compound & symmetry & theory & result & experiment \\
\hline
monoclinic CoK2O3 & P21/m & DFT (r2SCAN) & formation energy per atom -1.48 eV per atom & - \\
MgSiAs2 & Pna21 & G0W0 with spin-orbit coupling & theoretical band-gap energy 2.37 eV & MgSiAs2 (I-42d): band gap = 1.83 eV \\
orthorhombic AlFeSi & Fdd2 & DFT (r2SCAN) & D_calc 5.10 g/cm3; energy above the lowest-energy combination of other phases 116 meV atom⁻¹; energy of cohesion 4.47 eV per atom; D(EF) 0.20 per eV per atom & - \\
hexagonal Sc2MnCuO5 & P-6m2 & r2SCAN+U & stabilisation energy of the lowest-energy order found (collinear or non-collinear) with respect to the candidate's own magnetic order 11.0 meV per magnetic atom; frozen-geometry noncollinear (NCL) energy gain 11.1 meV per magnetic atom; angle between moments on the nearest non-collinearly aligned neighbours 120 °; energy gain of noncollinear order over the lowest collinear state 10.9 meV per magnetic atom; stabilisation energy of non-coplanar magnetic order with respect to the lowest-energy planar or collinear order 0.0 meV per magnetic atom; magnetisation with non-collinear order allowed 0.00 T & - \\
trigonal Cr7Lu2N9 & P-3m1 & hybrid DFT (HSE06) & formation energy per atom -0.96 eV per atom & - \\
rhombohedral BaCs4I6 & R-3c & DFT (r2SCAN) & bulk modulus 9 GPa & - \\
monoclinic RhAuGe2S6 & Pm & r2SCAN+rVV10 & D_calc 5.10 g/cm3; energy above the lowest-energy combination of other phases 53 meV atom⁻¹; energy of cohesion 4.00 eV per atom & - \\
LaYGa2O6 & Ibca & DFT (r2SCAN) & net spin moment 0.00 μ_B/atom & - \\